Computed values

Q: What does EAM (force field) give for TaFe₄Au [F-43m]?
A: The polycrystalline P-wave velocity is 4.988 km/s, the aggregate shear-wave velocity V_S is 2.572 km/s and the Debye temperature derived from elastic moduli is 363.5 K.

Task: estimate the HISS result for PuB6 [P4/mmm].
Answer: calculated E_gap 0.00 eV

Q: What does DFT (r2SCAN) give for TaNb₅P₆ [Amm2]?
A: The DOS within ~0.4 eV of E_F is 0.287 states/eV per atom.

Q: What does DFT (r2SCAN) give for alpha-WC?
A: The DOS within ~0.2 eV of E_F is 0.132 states/eV per atom, the Voigt–Reuss–Hill shear modulus is 296.6 GPa, the isotropic Young's modulus in the Voigt–Reuss–Hill (VRH) scheme is 714.8 GPa, the c11 is 737.5 GPa, the c12 is 239.6 GPa and the c13 is 176.7 GPa.
When it is measured, the shear modulus is 274 GPa (δ-WC, hexagonal), the Young's modulus is 710 GPa, the C11 is 720 GPa (single crystal, ultrasonic pulse-echo), the C12 is 254 GPa (single crystal, ultrasonic pulse-echo) and the C13 is 267 GPa (single crystal).

Task: estimate the optB88-vdW+U result for CrIBr₂ [C2] (spins ferromagnetic).
Answer: total magnetic moment per atom 0.75 μ_B/atom

Task: estimate the optB88-vdW result for IrIn4 [Im-3m].
Answer: ΔH_f 0.07 eV atom⁻¹

Q: What does HISS give for MnCoGe [P6₃/mmc]?
A: The calculated E_gap is 0.00 eV.

Task: estimate the HSE06+D3 result for α-WCl₆ (remark: doubtful).
Answer: CBM effective mass 1.35 m0

Task: estimate the DFT (PBEsol) result for LaYCo₂CSi₂ [Cm].
Answer: DOS within ~0.2 eV of E_F 0.666 states/eV per atom

Task: estimate the DFT (r2SCAN) result for ZrMoSi [Pnma] (-2% biaxial strain in the (100) plane).
Answer: DOS within ~0.4 eV of E_F 0.423 states/eV per atom, strain-induced change in total energy 14.59 meV per atom and direction-averaged in-plane stress σ_ip (positive for tension) -7.025 GPa

Q: What does DFT (PBEsol) give for Hf₃ZrO₈ [R-3m] (at 10 GPa)?
A: The CBM effective mass is 0.93 m0.

Q: What does DFT (PBEsol) give for Ta₅Nb₃Mn₄In₄ [I4mm]?
A: The DOS within ~0.4 eV of E_F is 0.724 states/eV per atom.